DFT results

r2SCAN predicts that Sc6Hf2N7 (P4332) has an atomic volume of 12.3 Å³/atom.
r2SCAN gives the (10-10) surface of hexagonal Li2O2 (P63/mmc) a surface energy γ of 0.71 J/m2.
r2SCAN+U+rVV10 gives TlCa₇W₈O₃₂ (P-4) a shear modulus of 35 GPa and an E of 93 GPa.
r2SCAN+U gives gamma-CuMoO₄ a bulk elastic modulus of 96 GPa. When CuMoO4 (α, P-1) is measured, the bulk modulus is 67 GPa (powder, second-order Birch-Murnaghan fit, B0' fixed at 4, high-pressure XRD).
r2SCAN gives SnV₂O₆ (P-31m) a formation energy from the elements of -2.33 eV atom⁻¹.
r2SCAN predicts that Tl₂InCr₂HfSe₈ (C2/m) has a net magnetization of 0.00 μB per atom.
r2SCAN gives Ba₃IrO₆ (C2/m) an atomic volume of 16.8 Å³/atom.
HSE06 gives Mg2ScO2(BO3) (P2/m) a computed smallest direct gap of 5.18 eV.
PBEsol gives Fe₃SnGe₂ (P6/mmm) a bulk elastic modulus of 160 GPa.
r2SCAN predicts that Sc₂CoAs (Pmmn) has a formation energy from the elements of -0.83 eV atom⁻¹.
HSE06 gives PoO(TeO₃) (C2/c) an n-type Fermi surface complexity factor Nv*K* from HSE06 of 3.7, a HSE06 electron effective mass along the lightest direction of 0.33 m_e, a maximum eigenvalue of the electron effective mass tensor at the HSE06 level of 1.75 m_e, a min[E_CB2(k) − E_CB1(k)] for k near the CBM (HSE06) of 0.28 eV, an assured Fermi surface complexity factor for electrons from HSE06 of 2.4 and an assured electron DOS mass mde calculated with the HSE06 hybrid functional of 1.08 m_e.
r2SCAN+rVV10 predicts that CdBe₄Te₅ (R3m) has a formation energy from the elements of -0.42 eV atom⁻¹.
r2SCAN predicts that LiTl₈YCu₆F₂₄ (Pm-3) has a net magnetization of 0.15 μB per atom.
HSE06 gives MgNiSiO₄ (Imma) a computed smallest direct gap of 5.23 eV, a ρ of 4.46 g/cm3 and a formation energy ΔEcp relative to the most competing phases of 45 meV per atom.
HSE06 with spin-orbit coupling predicts that SrAg₂SiS₄ (I222) has a computed band gap Eg of 1.69 eV. Experimentally, SrAg2SiS4 (tetragonal Ag2BaGeS4 type, I-42m) has a band gap of 2.08 eV (powder, diffuse reflectance).
r2SCAN predicts that Li₂Si₆O₁₃ (P2₁/c) has a net magnetization of 0.00 μB per atom.
r2SCAN gives Sc33GeN31 (P4mm) a maximum on-site magnetic moment of 0.19 Bohr magnetons, a saturation magnetic polarisation Js of 0.01 T and a magnitude of the spin polarization at the Fermi level of 22 %.
r2SCAN+U predicts that Zn3FeO4 (Pmn21) has an atomic volume of 12.0 Å³/atom.
r2SCAN gives TlGa₃O₆ (Pna2₁) a hydrogenic donor binding energy of 9.8 meV, an orbit radius of a donor electron in the hydrogenic model of 38.5 Å and an effective static dielectric constant seen by a point charge of 19.1.
r2SCAN+rVV10 gives Bi₁₄SnTcAs₈S₁₂ (P3m1) a shear modulus of 25 GPa and an E of 63 GPa.
HSE06 predicts that Mg₂Ge₃O₈ (Pmn2₁) has a formation energy from the elements of -2.07 eV atom⁻¹.
band alignment in G0W0 (on r2SCAN's bands) predicts that a (100)-oriented surface of rock-salt LuN has an E_vac − E_VBM at the G0W0 level of 4.11 eV and a G0W0 electron affinity of the most stable surface of 3.37 eV.
r2SCAN+U gives a (01-1)-oriented surface of Fe₂GaV₃O₁₂ (P-1) an ionization potential (IP) of 7.33 eV.
G0W0 from r2SCAN (with r2SCAN's spin-orbit coupling added) predicts that Ag₂HgGeSe₂S₂ (C2) has a computed smallest direct gap from G0W0 with spin-orbit coupling of 1.05 eV and a computed Eg,dir − Eg (G0W0+SOC) of 0.00 eV.
HSE06 gives GaAl₅Se₆ (C2/m) a computed band gap Eg of 1.82 eV.
r2SCAN predicts that PaCo (Cmcm) has a formation energy from the elements of -0.20 eV atom⁻¹.
r2SCAN predicts that Ba₂ZnO₃ (C2/c) has a formation energy from the elements of -2.46 eV atom⁻¹.
r2SCAN predicts that neutral V_N in CrHf₂N₄ (P6₃/mmc) has a total magnetic moment change ΔM upon vacancy formation of 3.74 Bohr magnetons.
r2SCAN predicts that a (131)-oriented surface of Cu₃NiO₆ (Cmmm) has a surface energy γ of 1.13 J/m2.
HSEsol gives TlDy₁₅O₂₃(O₂) (P1) a ρ of 8.60 g/cm3 and a formation energy ΔEcp relative to the most competing phases of 24 meV per atom.
LDA gives Sc₃Hf₂TiC₄ (P-3m1) a net magnetization of 0.00 μB per atom.
r2SCAN gives LiRh₄In₃Ga₂ (Cmmm) a shear modulus of 61 GPa and an E of 160 GPa.